Computed values

Compound; Symmetry; Case; expt.; Functional; Remark; Result
SrCaMo2O8; I-4; -; -; r2SCAN+D3(BJ)-ATM; -; electron effective mass 2.77 m_0
Ba4LiZn; P4/mmm; -; -; PET-OMat-S (machine-learned potential); -; atomic volume 46.3 A^3/atom
digallium pentatelluride; I4/m; +1.5% uniaxial strain along [100]; Ga2Te5 (I4/m): smallest direct gap = 1.36 eV (film, optical absorption corrected for scattering); DFT-PBEsol; -; calculated minimum direct band gap 0.760 eV
Cu3Ni; Pmm2; -; -; MACE-MPA-0 (machine-learned potential); -; atomic volume 11.7 A^3/atom
BaSr2In; I4/mmm; -; -; optB86b-vdW; -; calculated band gap 0.00 eV
B2 rhodium aluminide; Pm-3m; -1% uniaxial strain along [110]; -; vdW-DF-cx; -; calculated band gap 0.00 eV
Ba2YZrO6; C2/m; -; -; hybrid DFT (HSE06); -; bulk modulus 121 GPa
Fr2WOCl5; I4mm; +1% biaxial strain in the (001) plane; -; hybrid DFT (HSE06); -; "E_strained − E_unstrained 0.347 meV atom⁻¹; average in-plane stress (σ_xx + σ_yy)/2 (tensile > 0) 0.112 GPa"
Na2HOCl; P21/m; -; -; r2SCAN+D4; -; frequency of the highest optical mode at Γ in the computed cell 3778 cm⁻¹
Sn2Ge3S2Se3; R3m; -; -; MACE-MPA-0 (machine-learned potential); -; softest optical mode frequency at q = 0 (negative if unstable) 33.17 cm⁻¹
Au2Bi2O2SSe; P4mm; -; -; r2SCAN+D3(BJ); without LO-TO splitting; highest-frequency Γ mode without LO–TO splitting 422 cm⁻¹
InAl3P3As; P3m1; -; -; hybrid DFT (HSE06); -; calculated band gap 2.12 eV
WRu3Si4; R3; on the lattice of WRu3Ge4; -; hybrid DFT (HSE06); without LO-TO splitting; highest-frequency Γ mode without LO–TO splitting 412 cm⁻¹
CrRh2Sn; I4/mmm; +2% uniaxial strain along [110]; -; DFT-PBEsol; -; atomic volume 14.9 A^3/atom
AlZnSn; P63mc; -; -; DFT-PBEsol; -; room-temperature resistivity 19.0 μΩ cm
Sc2CoPd; P4/mmm; -; -; HISS; -; softest optical mode frequency at q = 0 (negative if unstable) 130.0 cm⁻¹
MoSi2C3; P3m1; -; -; DFT-PBEsol; -; "C33 474.4 GPa; C44 96.07 GPa; ħω_p (directional average) 2.527 eV; in-plane Drude plasma frequency 2.942 eV; Drude plasma energy ħω_p along the c axis 1.360 eV; orientation-averaged ρλ product 27.98 10⁻¹⁶ Ω m²"
Cs2Na3LiSbAs; Pm; -; -; PBEsol+D3; doubtful; hole effective mass (harmonic mean over directions) 0.312 m_0
ZrW2N3; R32; -; -; PET-MAD-S 1.6 (machine-learned potential); -; E_f -0.77 eV per atom
PtAu; P4/nmm; -; -; PET-MAD-S 1.6 (machine-learned potential); -; atomic volume 16.5 A^3/atom
MoW3; P4/mmm; -; -; DFT (r2SCAN); -; "theoretical density 16.97 g/cc; mean nearest-neighbour distance 2.739 angstrom; lattice parameter along the a axis 3.162 angstrom; lattice parameter c 6.336 angstrom; average Mo-site bond length (8 nearest neighbors) 2.737 angstrom"
HfV2S2Se4; P3m1; -; -; rVV10; -; "electronic DOS in a window of about ±0.2 eV centered on the Fermi energy 0.454 states/eV per atom; spin polarization near E_F 77.95 %; polycrystalline shear modulus in the Voigt-Reuss-Hill approximation 21.65 GPa; VRH-averaged elastic modulus E 55.01 GPa; C11 103.9 GPa; C12 35.08 GPa"
wurtzite aluminium antimonide; -; -2.25% biaxial strain in the (0001) plane, other dimensions held; -; DFT-PBEsol; -; "E_strained − E_unstrained 13.07 meV atom⁻¹; average in-plane stress (σ_xx + σ_yy)/2 (tensile > 0) -3.283 GPa"
PtNiCu2; P4/mmm; -; -; vdW-DF2; -; "electronic DOS in a window of about ±0.2 eV centered on the Fermi energy 1.352 states/eV per atom; ħω_p (directional average) 5.554 eV; in-plane Drude plasma frequency 5.933 eV; Drude plasma energy ħω_p along the c axis 4.705 eV; orientation-averaged ρλ product 8.064 10⁻¹⁶ Ω m²; in-plane ρλ product 6.919 10⁻¹⁶ Ω m²"
SnPbS4; P21/c; -; -; PET-OMat-S (machine-learned potential); -; E_f -0.25 eV per atom
HfNbV2N4; P3m1; -; -; r2SCAN+rVV10; doubtful: the average over energy may be far from the value at the Fermi level itself, and can even change the other way; electronic DOS in a window of about ±0.2 eV centered on the Fermi energy 0.264 states/eV per atom
Al4BiAsSb2; R3m; -; -; DFT (LDA); -; E_f -0.19 eV per atom
Mg3Zn2S3Se2; R3m; -2.25% uniaxial strain along [1-100]; -; DFT (r2SCAN); -; calculated band gap 2.55 eV
Sr4Te3; R-3m; at 1.5 GPa; -; r2SCAN-L; -; atomic volume 39.0 A^3/atom
MoWO6; P4/n; -; -; DFT-PBEsol; -; frequency of the highest optical mode at Γ in the computed cell 1034 cm⁻¹
Ga3AlN3As; P3m1; -; -; r2SCAN+SOC; -; E_f -0.49 eV per atom
HfPdSn; Cmcm; -; -; DFT (r2SCAN); -; "theoretical density 11.82 g/cc; mean nearest-neighbour distance 2.798 angstrom; lattice parameter along the a axis 4.668 angstrom; unit-cell edge length b 8.087 angstrom; lattice parameter c 6.007 angstrom; average Sn-site bond length (9 nearest neighbors) 2.937 angstrom"